Compound & Space group & System & Method & Result & experimental value \\
\hline
Ca2Pt3Ga intermetallic & R-3m, no. 166 & - & rev-vdW-DF2 & cell volume per atom 18.6 Å³ per atom & - \\
KAu3As2 (potassium gold arsenide) & Cmcm, no. 63 & - & the learned potential PET-MAD, at its own relaxed structure and not DFT's & MLFF-relaxed volume 29.25 Å³ per atom; energy of formation from structural optimisation using only a machine-learning force field -0.219 eV atom⁻¹; ΔE_hull from MLFF-only structural relaxation 55 meV/atom & - \\
MgZnBe4N4 & R3m & - & an optimally tuned hybrid (PBE-based) & short-range HFX fraction αSR (tuned) 26.9 %; Wannier function spread (tuning orbital) 1.22 Å² & - \\
CuGaSnSe4 (copper gallium tin selenide) & I-4, no. 82 & - & HSE06 hybrid DFT & calculated band gap Eg 1.41 eV & CuGaSnSe4 (tetragonal): band gap = 1.42 eV \\
Fe2IrH (iron iridium hydride) & P-3m1, no. 164 & - & r2SCAN meta-GGA & site magnetic moment (max.) 2.71 Bohr magnetons; magnetic polarization J 0.00 T; spin polarization ratio at the Fermi energy (absolute value) 0.0 %; energy change from FM to the most stable non-FM ordering -58.8 meV per magnetic atom & - \\
Y2Rh3Si (yttrium rhodium silicide) & R-3m, no. 166 & compare: mixture & RPBE against the same mixture & RPBE reaction energy for formation from the competing phases 26 meV/atom & - \\
AlNaI2Cl2 & P3_121, no. 152 & - & GGA-PBE & ΔHf -1.29 eV atom⁻¹ & - \\
Na2PdH4 & I4/mmm & - & HSE06 hybrid DFT & ΔHf -0.32 eV atom⁻¹ & - \\
Mn2NiP3O9F3 & P6_3mc, no. 186 & - & r2SCAN+rVV10 & cell volume per atom 11.6 Å³ per atom & - \\
CsCuF6 (cesium copper fluoride) & P4_2/mcm, no. 132 & - & r2SCAN meta-GGA & mass per unit volume 3.55 g/cm³; energy above the convex hull of competing phases 49 meV/atom; E_coh 2.85 eV atom⁻¹ & - \\
NaYS4 (sodium yttrium sulfide) & P4/nbm, no. 125 & - & HSE06 hybrid DFT & calculated smallest direct gap 2.65 eV & - \\
Pb4HgS5 (lead mercury sulfide) & P1, no. 1 & - & r2SCAN+rVV10 & cell volume per atom 26.0 Å³ per atom & - \\
VPSO7 & P21 & - & r2SCAN+rVV10 & cell volume per atom 12.8 Å³ per atom & - \\
Li2CrO2 (lithium chromium oxide) & Immm, no. 71 & - & r2SCAN meta-GGA & calculated smallest direct gap 1.77 eV & - \\
MgLi2SiO4 & Imma, no. 74 & - & r2SCAN+U & ΔHf -2.82 eV atom⁻¹ & - \\
LaPbSbO6 & P6_322, no. 182 & - & r2SCAN meta-GGA & mass per unit volume 6.94 g/cm³; energy above the convex hull of competing phases 14 meV/atom; E_coh 4.95 eV atom⁻¹ & - \\
Ag2FeO4 (silver iron oxide) & Fd-3m, no. 227 & - & r2SCAN+rVV10 & mass per unit volume 6.45 g/cm³; energy above the convex hull of competing phases 97 meV/atom; E_coh 3.90 eV atom⁻¹ & - \\
Ni3BeSi4 (nickel beryllium silicide) & R3m, no. 160 & - & r2SCAN meta-GGA & ΔHf -0.40 eV atom⁻¹ & - \\
SrMnGe3 (strontium manganese germanide) & P6_3/mmc, no. 194 & - & GGA-PBE & cell volume per atom 19.6 Å³ per atom & - \\
AgPd2Br5 & Fdd2 & no spin & r2SCAN+rVV10 & mass per unit volume 5.88 g/cm³; E_coh 2.78 eV atom⁻¹ & - \\
LiMn2F6 (lithium manganese fluoride) & P4_2nm, no. 102 & - & a test of r2SCAN+U's magnetic order (no splitting calculated) & HSE06-calculated average altermagnetic (AM) splitting of opposite-spin bands 0.000 eV & - \\
GaCrO3 (gallium chromium oxide) & Pnma, no. 62 & - & r2SCAN+U & total magnetic moment per atom 0.00 μB/atom & - \\
KCoF3 (potassium cobalt fluoride) & Pm-3m, no. 221 & - & r2SCAN+U & calculated smallest direct gap 3.92 eV & - \\
chalcopyrite MgSiP2 & - & - & r2SCANh & cell volume per atom 20.8 Å³ per atom & volume = 20.65 Å³/atom (diffraction) \\
PmPtBi intermetallic & F-43m, no. 216 & - & r2SCAN meta-GGA & ΔHf -1.17 eV atom⁻¹ & - \\
Rb2VF6 & C2/m & - & r2SCAN+U & mass per unit volume 3.93 g/cm³; energy above the convex hull of competing phases -46 meV/atom & - \\
Sr2Co2O5 & Cc & - & r2SCAN meta-GGA & mass per unit volume 5.13 g/cm³; E_coh 5.09 eV atom⁻¹ & - \\
ordered BeTe0.25Se0.75 & Pmn2_1, no. 31 & - & HSEsol & calculated smallest direct gap 3.60 eV; calculated E_gap with SO coupling 3.33 eV; mass per unit volume 4.63 g/cm³; energy above the convex hull of competing phases 27 meV/atom & - \\
AlH3 & R-3c & - & HSE06 hybrid DFT & calculated band gap Eg 3.52 eV & optical gap = 3.72 eV (powder, UV-vis diffuse reflectance absorption edge) \\
Mn3FeSb4 (manganese iron antimonide) & P-3m1, no. 164 & - & r2SCAN meta-GGA & cell volume per atom 21.1 Å³ per atom & - \\
CdBiO2Cl & P2_1/m, no. 11 & - & r2SCAN meta-GGA & total magnetic moment per atom 0.00 μB/atom & - \\
ZnInGaTe4 (zinc indium gallium telluride) & I-4, no. 82 & - & HSE06 hybrid DFT & ΔHf -0.50 eV atom⁻¹ & - \\